DFT (r2SCAN) gives manganese nickel nitride in P-4m2 (remark: doubtful: it includes the strain energy of another functional's geometry) a formation energy per atom of -0.4 eV per atom.
WC gives cubic perovskite cesium lead tribromide a computed smallest valence-to-conduction band gap at the same k-point of 1.459 eV.
DFT (LDA) gives NbSiCSn in P3m1 a formation energy per atom of 0.5 eV per atom.
DFT-PBEsol gives IrCo3GeSi3 in R3 (external pressure of 6 GPa) a relative change in volume ΔV/V0 of -2.373 %.
DFT (LDA) predicts that Ir2PtPdSi4 in Pm has an atomic volume of 14 Å³/atom.
DFT-PBEsol predicts that trivanadium tetrasulfide in C2/m (FM state) has a net spin moment of 0.3 μ_B/atom.
DFT (LDA) gives β-InSe in P63/mmc (-0.8% biaxial strain in the (0001) plane) (remark: without LO-TO splitting) a maximum zone-center phonon frequency (no LO-TO splitting) of 232 cm⁻¹. Experiment gives unstrained InSe (P63/mmc) a highest zone-centre phonon of 227 cm⁻¹ (micro-Raman at room temperature).
DFT (LDA) gives Sr3ZrTi2O9 in P-3m1 (uniaxial [0001] strain of +1.5%) a mean lateral strain ε_lat of -0.413 %.
DFT (r2SCAN) predicts that BaCdBiF in P4/nmm (+2% uniaxial strain along [001], other dimensions held) (remark: without LO-TO splitting) has a maximum zone-center phonon frequency (no LO-TO splitting) of 210 cm⁻¹.
DFT-PBE predicts that Hf2Zr3Se10 in C2/m (uniaxial [010] strain of +0.75%) has an atomic volume of 22 Å³/atom.
WC predicts that InNaO in P4/mmm has a N(E) within ~0.2 eV of EF of 0.222 states/eV per atom and a mean Fermi speed of 5.525 10⁵ m/s.
DFT (r2SCAN) gives LuRhCo in Imma a N(E) within ~0.2 eV of EF of 0.591 states/eV per atom, a spin polarisation of the electronic states near the Fermi level of -29.70 % and a maximum site-projected spin moment of 1.692 Bohr magnetons.
r2SCAN+rVV10 predicts that GeInSbS4 in R3m has an atomic volume of 23 Å³/atom.
DFT-PBEsol predicts that dolomite-type CdMgC2O6 in R-3 has a computed smallest valence-to-conduction band gap at the same k-point of 4.546 eV.
DFT-PBEsol gives AgCu2Al in Imm2 (uniaxial [001] strain of -0.8%) (remark: doubtful) a strain-induced change in total energy of 0.337 meV atom⁻¹.
PBE+D3(BJ) predicts that 2H-tungsten diselenide (+2.4% (0001) biaxial strain) has a strain-induced change in total energy of 15.61 meV atom⁻¹ and an average in-plane stress (tensile positive) of 5.113 GPa.